DFT results

| Formula | Space group | System | measured | Theory | Remark | Result |
|---|---|---|---|---|---|---|
| cubic CsSnBr3 | Pm-3m | - | - | GLLB-SC | - | calculated band gap 0.73 eV |
| rock-salt LaS | Fm-3m | - | - | CHGNet 0.3.0 (machine-learned potential) | without LO-TO splitting | highest-frequency Γ mode without LO–TO splitting 172 cm⁻¹ |
| Ni₂GaAl₂ | P3m1 | - | - | revPBE | - | electronic density of states near the Fermi level (within about 0.2 eV) 0.269 states/eV per atom |
| GaPb | R-3m | at the lattice parameters of AlPb | - | optB86b-vdW | - | electronic density of states near the Fermi level (within about 0.2 eV) 0.444 states/eV per atom; mean Fermi speed 12.21 10⁵ m/s |
| Mn₃Ga | Pm | -0.75% biaxial strain parallel to (001) | unstrained Mn3Ga (I4/mmm): ordered moment = 3 μB (powder, for Mn, neutron diffraction) | DFT-PBE | - | electronic density of states near the Fermi level (within about 0.2 eV) 0.903 states/eV per atom; largest atomic spin magnetic moment 2.271 μ_B |
| zinc-blende BP | F-43m | -1.5% uniaxial strain along [111] | - | PBE+D3 | - | energy difference ΔE with respect to the unstrained lattice 3.291 meV per atom; uniaxial tensile stress (negative in compression) -6.000 GPa |
| YAl₄N₅ | Immm | - | - | PET-OMAD-S (machine-learned potential) | - | atomic volume 9.7 Å3/atom |
| Cd₂AsI | P-6m2 | - | - | MACE-MPA-0 (machine-learned potential) | - | atomic volume 28.5 Å3/atom |
| CdCuO₂ | P4/mmm | - | - | AM05 | - | atomic volume 11.3 Å3/atom |
| CaF₂ | P4₂/mnm | +2.4% biaxial strain parallel to (001) | unstrained CaF2 (Fm-3m): volume = 13.58 Å³/atom (diffraction) | DFT (r2SCAN) | - | atomic volume 16.5 Å3/atom |
| LaBiAl2O6 | I-42m | - | - | MACE-MPA-0 (machine-learned potential) | without LO-TO splitting | highest-frequency Γ mode without LO–TO splitting 711 cm⁻¹ |
| InGa₂Bi₃ | P3m1 | +1.6% biaxial strain in (0001), no Poisson relaxation | - | DFT-PBEsol | - | ⟨dNN⟩ 2.791 angstrom; smallest first-neighbour distance of bismuth 2.759 angstrom; longest Bi–X distance (X = first-shell neighbor) 2.925 angstrom |
| Si | Ia-3 | - | Si (Fd-3m): Poisson's ratio = 0.279, longitudinal speed of sound = 8.47 km/s; Si (cubic, Fd-3m): Knoop hardness = 1150 kgf/mm², or 11.28 GPa (298 K), transverse speed of sound = 5.344 km/s (0 K); Si (diamond cubic, Fd-3m): shear modulus = 63.7 GPa (300 K, square root of c44(c11-c12)/2 from single-crystal constants); Si (diamond, Fd-3m): Young's modulus = 160 GPa | DFT (r2SCAN) | doubtful | isotropic shear modulus μ (Hill approximation) 76.54 GPa; Hill-averaged Young's modulus 180.0 GPa; VRH Poisson's ratio 0.176; Vickers hardness predicted by an empirical model 11.56 GPa; vL (polycrystal) 8.756 km/s; polycrystalline transverse sound velocity 5.490 km/s |
| cubic SrTiO3 | Pm-3m | -0.5% biaxial strain in the (001) plane | - | DFT-PBE | - | energy difference ΔE with respect to the unstrained lattice 0.780 meV per atom; average in-plane stress (σxx + σyy)/2 (tensile > 0) -1.791 GPa |
| AlYO₃ | P3m1 | - | AlYO3 (P63/mmc): volume = 12.34 Å³/atom (diffraction) | MACE-MPA-0 (machine-learned potential) | doubtful: it relaxed to a cell whose proportions differ from the given one's by over 8% | atomic volume 13.1 Å3/atom |
| Al₃PAsSb | P3m1 | - | - | MACE-MPA-0 (machine-learned potential) | - | isotropic shear modulus μ (Hill approximation) 31.43 GPa; Hill-averaged Young's modulus 82.34 GPa; second-order elastic constant C11 118.8 GPa; second-order elastic constant C12 49.20 GPa; second-order elastic constant C13 45.55 GPa; second-order elastic constant C33 131.6 GPa |
| vacancy-ordered double perovskite Cs₂PtCl₆ | - | under uniaxial strain of +0.5% in the [111] direction | unstrained Cs2PtCl6 (Fm-3m): optical gap = 2.16 eV (powder) | DFT (LDA) | - | calculated direct band gap 1.869 eV |
| WRuIrCo | Pmmm | under uniaxial strain of +0.75% in the [100] direction | - | DFT-PBEsol | - | atomic volume 13.3 Å3/atom |
| MnPt3Ni2 | P2/m | - | - | PET-OMat-S (machine-learned potential) | - | atomic volume 13.3 Å3/atom |
| Cu2O | Pn-3m | +4.5% biaxial strain in the (001) plane, other dimensions held | unstrained Cu2O (cuprite, Pn-3m): band gap = 2.0 eV | GW (G0W0@LDA) | - | calculated direct band gap 1.103 eV |
| ZnSn₃O₄ | P4mm | at 6 GPa | - | DFT (LDA) | doubtful: the gap is so narrow that the bands may be inverted | average electron effective mass 0.41 mₑ |
| MnNi2Si | Fm-3m | - | - | WC | - | net magnetization 0.91 Bohr magnetons per atom |
| ordered Hf₀.₂Zr₀.₈O₂ | I4/m | +0.75% biaxial strain parallel to (001) | - | DFT-PBEsol | doubtful: the result may have an error that comes from the set-up or the analysis | average electron effective mass 0.79 mₑ |
| Ca3PCl3 | Pm-3m | - | - | DFT-PBE | without LO-TO splitting | highest-frequency Γ mode without LO–TO splitting 260 cm⁻¹ |